Task: estimate the DFT-PBEsol result for hexagonal molybdenum phosphide (-1% biaxial strain parallel to (0001)).
Answer: lattice constant a 3.177 Å, lattice constant c 3.193 Å, density 7.553 g/cm³, mean distance to the nearest neighbour 2.432 Å, shortest distance from Mo to its first shell of neighbours 2.432 Å and longest distance from Mo to its first shell of neighbours 2.432 Å
In experiments on unstrained MoP (WC-type hexagonal, P-6m2), a = 3.226 Å (single crystal, 300 K, single-crystal X-ray diffraction). In experiments on unstrained MoP (hexagonal, P-6m2), the density is 7.34 g/cm³ (298 K).

Task: estimate the DFT-r2SCAN result for ordered Si0.5Sn0.5 (space group Pm-3m, No. 221) (remark: doubtful: it includes the strain energy of another functional's geometry).
Answer: formation energy 0.68 eV/atom